| compound | space group | case | functional | remark | result | lab value |
|---|---|---|---|---|---|---|
| K3Au5Pb intermetallic | Imma | a < c < b | r²SCAN | - | a 5.699 Å; unit-cell parameter b 19.704 Å; c-axis length 8.499 Å | - |
| zb-AlN:Yb with Yb on 16.7% of cation sites | - | fully relaxed, single Al40Yb8N48 SQS | r2SCAN+rVV10 | not checked against measurements | lattice constant a 4.492 Å | - |
| Sb-doped wurtzite AlN with Sb on 4.17% of cation sites | - | fully relaxed, single Al46Sb2N48 SQS | r2SCAN+rVV10 | not checked against measurements | lattice constant a 3.119 Å; unit-cell parameter c 5.048 Å | - |
| Dy-doped wurtzite GaN with Dy on 25% of cation sites | - | fully relaxed, single Ga36Dy12N48 SQS | r2SCAN+rVV10 | not checked against measurements | lattice constant a 3.339 Å; unit-cell parameter c 5.281 Å | - |
| Ruddlesden-Popper form of Sr3Hf2O7 | - | (001) film at 0% biaxial strain, space group Cmc21, the ideal Ruddlesden-Popper cell's axes a ≤ b | DFT-LDA | not checked against measurements | a 4.045 Å; unit cell parameter b 4.045 Å; c-axis length 20.567 Å; volume per formula unit 168.23 Å3; ⟨B–X–B⟩ angle (B = octahedral cation, X = bridging anion) 157.3 degrees | - |
| rutile TiO2 with 1 Er for Ti and 1 Ta for Ti in 8 formula units | - | lowest arrangement found, stress-free, space group Cm, the ideal rutile cell's axes a ≤ b | DFT-LDA | not checked against measurements | a 4.642 Å; unit cell parameter b 4.642 Å; c-axis length 2.998 Å; volume per formula unit 32.28 Å3; largest deviation of α, β or γ from 90° 1.4 degrees | - |
| vacancy-compensated Gd-doped Pca2₁ Hf0.5Zr0.5O2, Gd on 6.25% of cation sites and vacancies on 1.56% of O sites | - | (001) layer biaxially strained by -1%, one Hf15Zr15Gd2O63 quasirandom cell, no configurational averaging | DFT-LDA | not checked against measurements | lattice constant a 5.161 Å; b-axis lattice parameter 4.965 Å; unit-cell parameter c 5.082 Å | - |
| polar orthorhombic (Pca21) Hf0.5Zr0.5O2 with Si on 3.12% of the cation sites and uncompensated vacancies on 1.56% of the O sites | - | stress-free, one quasi-random Zr16Hf15SiO63 cell | r²SCAN | not checked against measurements | lattice constant a 5.274 Å; b-axis lattice parameter 5.042 Å; unit-cell parameter c 5.084 Å | - |
| Ruddlesden-Popper form of Ba2ZrO4 | - | (001) film, +2% epitaxial strain, P42/ncm phase, ideal RP cell axes, a ≤ b | GGA-PBEsol | not checked against measurements | a 4.259 Å; unit cell parameter b 4.259 Å; c-axis length 13.119 Å; volume per formula unit 118.96 Å3; ⟨B–X–B⟩ angle (B = octahedral cation, X = bridging anion) 175.3 degrees | - |
| GaN with 66.7% cation-site Sc doping in the layered-hexagonal (h-BN-type) phase, layers held planar | - | fully relaxed, single Sc32Ga16N48 SQS | r2SCAN+rVV10 | - | lattice constant a 3.583 Å; unit-cell parameter c 4.496 Å | - |
| SrSnO3 crystallized in a perovskite lattice | - | Pnma phase, (001) film biaxially strained by 0%, pseudocubic setting with a ≤ b | r2SCAN+rVV10 | not checked against measurements | a 4.037 Å; unit cell parameter b 4.037 Å; c-axis length 4.038 Å; volume per formula unit 65.83 Å3; ⟨B–X–B⟩ angle (B = octahedral cation, X = bridging anion) 158.0 degrees; largest deviation of α, β or γ from 90° 0.1 degrees | - |
| TiO2:La (rutile, 2 La_Ti + 1 V_O in 8 f.u.) | - | most stable configuration considered, (110) epilayer with 0% biaxial strain, P1 symmetry, undistorted rutile axes ordered so that a ≤ b | DFT-LDA | not checked against measurements; the rutile cell is partly reconstructed; for one orientation of the dopants | a 4.974 Å; unit cell parameter b 5.042 Å; c-axis length 3.060 Å; volume per formula unit 37.31 Å3; largest deviation of α, β or γ from 90° 12.3 degrees | - |
| HfO2 in the polar orthorhombic Pca2_1 structure with W replacing 6.25% of the cations and 3.12% of the cation sites left empty for charge compensation | - | fully relaxed, single Hf29W2O64 SQS | r²SCAN | not checked against measurements | lattice constant a 5.255 Å; b-axis lattice parameter 5.012 Å; unit-cell parameter c 5.049 Å | - |
| La3In4Ge (lanthanum indium germanide) | I4/mcm | - | r²SCAN | - | a 8.690 Å; c-axis length 12.158 Å | a = 8.517, c = 11.902 Å (single crystal, single-crystal X-ray diffraction) |
| La-doped wurtzite AlN with La on 8.33% of cation sites | - | (0001) layer biaxially strained by 0%, one Al44La4N48 quasirandom cell, no configurational averaging | DFT-LDA | not checked against measurements | lattice constant a 3.162 Å; unit-cell parameter c 5.038 Å | - |
| GaN with 16.7% cation-site B doping in the layered-hexagonal (h-BN-type) phase, layers held planar | - | on a wurtzite-phase (0001) template at +1% epitaxial strain, single quasirandom Ga40B8N48 supercell | r2SCAN+rVV10 | not checked against measurements | lattice constant a 3.101 Å; unit-cell parameter c 5.228 Å | - |
| GaN with 50% cation-site Sc doping in the layered-hexagonal (h-BN-type) phase, layers held planar | - | on a wurtzite-phase (0001) template at +1% epitaxial strain, single quasirandom Ga24Sc24N48 supercell | GGA-PBEsol | not checked against measurements | lattice constant a 3.414 Å; unit-cell parameter c 4.632 Å | - |
| wurtzite Al0.67Sc0.33N with B on 16.7% of the cation sites | - | (0001) film at +3% biaxial strain, one quasi-random Al24Sc16B8N48 cell | GGA-PBEsol | not checked against measurements | lattice constant a 3.319 Å; unit-cell parameter c 4.643 Å | - |
| periodic (110) heterostructure of rutile-structured TiO2 and SnO2 | - | period of 1 + 3 cation planes, relaxed to zero stress, space group Pm, axes a ≤ b referred to the ideal rutile cell | GGA-PBEsol | not checked against measurements | a 4.743 Å; unit cell parameter b 4.743 Å; c-axis length 3.152 Å; volume per formula unit 35.45 Å3; largest deviation of α, β or γ from 90° 0.6 degrees | - |
| vacancy-compensated Y-doped Pca2₁ HfO2, Y on 6.25% of cation sites and vacancies on 1.56% of O sites | - | (001) layer biaxially strained by +3%, one Hf30Y2O63 quasirandom cell, no configurational averaging | DFT-LDA | not checked against measurements | lattice constant a 5.350 Å; b-axis lattice parameter 5.142 Å; unit-cell parameter c 4.933 Å | - |
| TiO2:Sc (rutile, 2 Sc_Ti + 1 V_O in 8 f.u.) | - | energetically preferred among the configurations studied, free of stress, space group No. 44 (Imm2), a ≤ b (ideal rutile host axes) | r2SCAN+rVV10 | not checked against measurements | a 4.640 Å; unit cell parameter b 4.640 Å; c-axis length 3.057 Å; volume per formula unit 32.84 Å3; largest deviation of α, β or γ from 90° 3.5 degrees | - |
| Be-doped rock-salt MgO (2 Be replacing Mg in 16 formula units) | - | +2% equibiaxial strain in the (001) film plane, single quasirandom cell in space group P1, a ≤ b in the pseudocubic frame | GGA-PBEsol | not checked against measurements | a 4.268 Å; unit cell parameter b 4.283 Å; c-axis length 4.132 Å; volume per formula unit 18.88 Å3; largest deviation of α, β or γ from 90° 0.6 degrees | - |
| Ga0.75Sc0.25N with 8.33% cation-site B doping in the layered-hexagonal (h-BN-type) phase, layers held planar | - | fully relaxed, single Ga32Sc12B4N48 SQS | GGA-PBEsol | not checked against measurements | lattice constant a 3.336 Å; unit-cell parameter c 4.724 Å | - |
| LiPd2Sn intermetallic | Fm-3m | - | r²SCAN | the lattice has imaginary phonons at 295 K in one or more functionals | a 6.294 Å | a = 6.264 Å (diffraction) |
| vacancy-compensated Sc-doped Pca2₁ HfO2, Sc on 18.8% of cation sites and vacancies on 4.69% of O sites | - | fully relaxed, single Hf26Sc6O61 SQS | r2SCAN+rVV10 | not checked against measurements; the polar phase is strongly distorted; a more distorted form of the stress-free polar phase is lower | lattice constant a 5.166 Å; b-axis lattice parameter 5.037 Å; unit-cell parameter c 5.062 Å | - |
| CaNi2Si | P63/mmc | - | GGA-PBEsol | - | a 3.9483 Å; c-axis length 9.7305 Å | a = 4.004, c = 9.886 Å |
| magnesium- and silicon-codoped wurtzite AlN, with 25% and 25% of cation sites occupied, respectively | - | fully relaxed, single Al24Mg12Si12N48 SQS | r2SCAN+rVV10 | not checked against measurements | lattice constant a 3.124 Å; unit-cell parameter c 4.980 Å | - |
| magnesium- and hafnium-codoped wurtzite GaN, with 12.5% and 12.5% of cation sites occupied, respectively | - | fully relaxed, single Ga36Mg6Hf6N48 SQS | HSE | not checked against measurements | lattice constant a 3.264 Å; unit-cell parameter c 5.201 Å | - |
| Mg-V co-doped h-BN-like AlN (4.17% Mg, 2.08% V of cation sites), constrained to be planar | - | fully relaxed, single Al45Mg2VN48 SQS | GGA-PBEsol | not checked against measurements | lattice constant a 3.311 Å; unit-cell parameter c 4.154 Å | - |
| NiAs-type platinum monobismuthide | - | - | r²SCAN | - | a 4.379 Å; c-axis length 5.544 Å | a = 4.315, c = 5.49 Å (NiAs type) |
| Ca-Ta co-doped h-BN-like AlN (25% Ca, 12.5% Ta of cation sites), constrained to be planar | - | fully relaxed, single Al30Ca12Ta6N48 SQS | r2SCAN+rVV10 | not checked against measurements | lattice constant a 3.540 Å; unit-cell parameter c 4.338 Å | - |
| vacancy-compensated Sr-doped Pca2₁ ZrO2, Sr on 9.38% of cation sites and vacancies on 4.69% of O sites | - | fully relaxed, single Zr29Sr3O61 SQS | r2SCAN+rVV10 | not checked against measurements | lattice constant a 5.285 Å; b-axis lattice parameter 5.111 Å; unit-cell parameter c 5.168 Å | - |